We ran r²SCAN+rVV10 on AgRh2Te4 (space group C2/m) and found that its mean atomic volume is 24.1 Å³ per atom. We ran r²SCAN+rVV10 on KLaS2 (space group R-3m) and found that its mean atomic volume is 28.6 Å³ per atom. In the lab, it shows a volume of 28.79 Å³/atom (300 K, diffraction). When Yb2Zr4Nb4C9(0001) (space group R-3m) is calculated with r2SCAN, the work function φ is 3.73 eV. When Ac3Cu4Si4(0 0 1) (space group I4/mmm) is calculated with r2SCAN, the work function φ is 2.39 eV. When MgSnS2 (space group Pnma) is calculated with r2SCAN, the compression modulus is 30 GPa. When Y5W6O26 (space group P-1) is calculated with r²SCAN+U, the ρ_calc is 6.13 g cm⁻³. When Ge5O(AsO4)6 (space group R-3) is calculated with r2SCAN, the shear modulus is 44 GPa and the Young modulus is 107 GPa. When NiZnAs (space group Pnma) is calculated with r2SCAN, the enthalpy of formation is -0.18 eV/atom. We ran r2SCAN on Sc3Ti2Ge3 (space group P63/mcm) and found that its compression modulus is 101 GPa. When Sr4In (space group Pbcm) is calculated with r2SCAN, the enthalpy of formation is -0.22 eV/atom. We ran HSE06 on SmNiO3 (space group R-3) and found that its mean atomic volume is 10.8 Å³ per atom. In the lab, SmNiO3 (Pnma) shows a volume of 10.96 Å³/atom (diffraction). When Sc2Ir3Al9 (space group Cmcm) is calculated with r2SCAN, the shear modulus is 89 GPa and the Young modulus is 222 GPa.